| compound | symmetry | system | theory | remark | result | observed |
|---|---|---|---|---|---|---|
| hexagonal Cs<sub>4</sub>RbKBi<sub>2</sub> | P-6 | - | HSE06 | - | energy relative to the P-6m2 order -1.038 meV/atom | - |
| tetragonal SnGe<sub>2</sub>Si<sub>13</sub> | P-42m | - | PBEsol | without LO-TO splitting | highest zone-center phonon frequency 488 cm⁻¹ | - |
| F | Fmmm | - | r2SCAN+D3(BJ) | - | volume 13.4 Å³ per atom | - |
| rhombohedral CaReF<sub>6</sub> | R-3m | - | r2SCAN | doubtful: two programs disagree under PBEsol | mean electron effective mass 4.84 electron masses | - |
| orthorhombic MnOs<sub>6</sub>Al<sub>5</sub> | Cmmm | in the unit cell of MnFe<sub>6</sub>Al<sub>5</sub> | PBEsol | doubtful | spin polarisation near the Fermi level 10.67 %; largest spin moment on one atom 2.031 μB | - |
| orthorhombic KNa<sub>4</sub>Cl<sub>5</sub> | Immm | - | r2SCAN | - | volume 24.0 Å³ per atom | - |
| triclinic Ru<sub>2</sub>Rh<sub>4</sub>Ni<sub>5</sub> | P-1 | - | LDA | - | density of states within about 0.4 eV of the Fermi level 1.478 states/eV per atom | - |
| hexagonal ZrCo<sub>6</sub>Si<sub>6</sub> | P6/mmm | +2.25% shear, axes [1-100] and [0001] | r2SCAN | - | theoretical band gap 0.00 eV | - |
| RuNi2Si4 | R-3m | - | r2SCAN | - | volume 13.3 Å³ per atom | - |
| tetragonal ZrCrIr<sub>6</sub> | P4/mmm | - | r2SCAN | - | density of states within about 0.2 eV of the Fermi level 0.733 states/eV per atom; spin polarisation near the Fermi level 22.82 %; largest spin moment on one atom 2.371 μB | - |
| trigonal Fe<sub>2</sub>Pt<sub>7</sub> | P-31m | [0001] axis strained uniaxially by +1.5% | LDA | - | net magnetic moment 0.90 μB per atom | - |
| AlB2-type CrB<sub>2</sub> | P6/mmm | under biaxial strain of -1% in the (0001) plane | HSEsol | - | density of states within about 0.2 eV of the Fermi level 0.170 states/eV per atom; spin polarisation near the Fermi level 21.86 %; largest spin moment on one atom 2.330 μB | unstrained CrB2 (hexagonal C32 (AlB2-type), P6/mmm): ordered moment = 0.5 μB (single crystal, for Cr, neutron scattering) |